Calculated properties

Within r2SCAN, ST12 carbon is found to have a theoretical E_gap of 5.34 eV. When C (phase not stated) is measured, the band gap is 5.4 eV.
Within PW91, ordered InP0.5As0.5 (No. 166) is found to have a lowest q = 0 optical phonon frequency ν_opt (minus sign if imaginary) of 84.38 cm^-1.
ZrTaC2 (No. 166) was studied in WC, where its D(E) averaged from about 0.2 eV below to about 0.2 eV above EF equals 0.262 states/eV per atom.
Y3AlO6 (No. 146) was studied in PBEsol (remark: without LO-TO splitting), where its highest Γ-point phonon frequency equals 641 cm^-1.
Ga2AlAs3 (P3m1) (on the lattice of In2AlAs3) was studied in LDA, where its lowest q = 0 optical phonon frequency ν_opt (minus sign if imaginary) equals 59.72 cm^-1.
Within r2SCAN, B2 cobalt aluminide (No. 221) (at p = 10 GPa) is found to have an a-axis length of 2.779 angstrom, a mass density of 6.650 g cm⁻³, an average distance from each atom to its closest neighbor of 2.406 angstrom, a distance from aluminum to the closest atom in its first coordination shell of 2.406 angstrom, a longest center-to-vertex distance in the Al coordination polyhedron of 2.406 angstrom and a relative volume change of -4.453 %. In experiments on CoAl (Pm-3m) at ambient pressure, a = 2.86 Å. In experiments on CoAl (cubic, Pm-3m) at ambient pressure, the density is 6.04 g/cm³ (theoretical density).
GeSi2O6 (No. 21) was studied in AM05, where its theoretical E_gap equals 4.66 eV.
Within PBE+D3(BJ), Nb2O5 (P21/m) (+1.2% uniaxial strain along [100]) (remark: doubtful) is found to have a me* of 1.00 m_e. Measurements on Nb2O5 (α) find an electron mass of 4 m_e (oxygen-deficient, n-type, Seebeck effect).
Within PBE+D3(BJ), 1T-hafnium disulfide (No. 164) (biaxial ε∥ = +3%, (0001) plane) is found to have a strain component in the direction normal to (0001) of -1.252 %.
ordered Cd0.5Hg0.5S (No. 115) (-2.25% (001) biaxial strain, out-of-plane dimension fixed) was studied in PBE (remark: without LO-TO splitting), where its highest Γ-point phonon frequency equals 284 cm^-1.
Within PET-OMAD-S (machine-learned potential), lutetium monosulfide (No. 216) is found to have a mean atomic volume of 25.3 Å^3/atom. Experimentally, LuS (Fm-3m) has a volume of 18.85 Å³/atom (diffraction).
zirconia (No. 12) was studied in AM05 (remark: doubtful: it includes the strain energy of another functional's geometry), where its E_f equals -3.35 eV per atom. In the lab, ZrO2 (baddeleyite, P21/c) shows a formation enthalpy of -1100.6 kJ/mol (298 K).
L12 Ni3Ge (No. 221) was studied in PBE+D2, where its ⟨vF⟩ equals 1.634 10⁵ m/s.
BC2As (No. 25) was studied in PBEsol, where its E_f equals 0.62 eV per atom.
Within PBEsol, a 2D sheet of tellurium monoiodide (-1.5% equibiaxial in-plane strain) is found to have a valence band maximum below the vacuum level of 5.33 eV.
Cu3SSe2 (No. 156) was studied in SevenNet-l3i5 (machine-learned potential), where its mean atomic volume equals 19.0 Å^3/atom.
Within PBEsol, rhombohedral germanium telluride (biaxial ε∥ = -1.5%, (0001) plane) is found to have a mean atomic volume of 25.8 Å^3/atom. As measured, unstrained GeTe (Fm-3m) has a volume of 27.27 Å³/atom (diffraction).
Within PBEsol, Fe2Co3Ni3 (No. 47) (biaxial ε∥ = +4.5%, (001) plane) is found to have a D(E) averaged from about 0.2 eV below to about 0.2 eV above EF of 0.856 states/eV per atom, a spin polarisation of the electronic states near the Fermi level of -57.28 %, a maximum site-projected spin moment of 2.656 Bohr magnetons and an average in-plane stress (tensile positive) of 7.274 GPa.
Within HSE06, Gd2O3 (P-4m2) is found to have a maximum site-projected spin moment of 6.841 Bohr magnetons.
Within SCAN, Cu3Au-type NbIr3 is found to have a D(E) averaged from about 0.2 eV below to about 0.2 eV above EF of 0.347 states/eV per atom and a ⟨vF⟩ of 6.281 10⁵ m/s.
Within LDA (VWN), tin monoxide (No. 31) is found to have a me* of 0.35 m_e.
Within r2SCAN, KTaS3 (No. 160) (at p = 2 GPa) is found to have an a-axis length of 6.810 angstrom, a lattice constant c of 8.474 angstrom, a mass density of 4.628 g cm⁻³, an average distance from each atom to its closest neighbor of 2.495 angstrom, a distance from sulfur to the closest atom in its first coordination shell of 2.276 angstrom and a longest center-to-vertex distance in the S coordination polyhedron of 2.610 angstrom.
Hg3Zn3OTe5 (No. 156) was studied in MACE-MPA-0+D3(BJ) (machine-learned potential) (remark: without LO-TO splitting), where its highest Γ-point phonon frequency equals 461 cm^-1.
Within PBE+D3(BJ), sulfur (No. 55) is found to have a mass density of 2.667 g cm⁻³, an average distance from each atom to its closest neighbor of 2.068 angstrom, an a-axis length of 4.072 angstrom, a length of lattice vector b of 7.989 angstrom, a lattice constant c of 2.455 angstrom and a minimum distance from S to any other atom of 2.068 angstrom. Experimentally, S (Fddd) has a density of 2 g/cm³ (293 K).
Rb2VOF5 (Cmcm) was studied in PBE+U, where its a-axis length equals 8.820 angstrom, its length of lattice vector b equals 8.925 angstrom and its lattice constant c equals 8.596 angstrom.
Within PBE, platinum silicide (No. 186) (remark: doubtful) is found to have a D(E) averaged from about 0.2 eV below to about 0.2 eV above EF of 0.321 states/eV per atom and a ⟨vF⟩ of 9.443 10⁵ m/s.
ordered In0.5Al1.5O3 (No. 146) was studied in PBE, where its θD from the mean sound velocity equals 724.1 K.
TiSiC2 (P63mc) was studied in BLYP (remark: doubtful), where its orientationally averaged effective hole mass (harmonic average) equals 1.579 m_e.
Within MACE-MPA-0 (machine-learned potential), Pb2HfRuO6 (No. 123) (at p = 6 GPa) is found to have a mean atomic volume of 13.2 Å^3/atom.
InSnO3Br (No. 47) (biaxial ε∥ = +0.8%, (001) plane) was studied in PBEsol, where its mean atomic volume equals 16.0 Å^3/atom.
rhombohedral Al4C3 (R-3m) (+1.5% biaxial strain in the (0001) plane) was studied in PBEsol, where its theoretical Eg^dir equals 1.897 eV.
Within PBE, In2GaAlS6 (No. 187) (at p = 1 GPa) is found to have a me* of 0.11 m_e.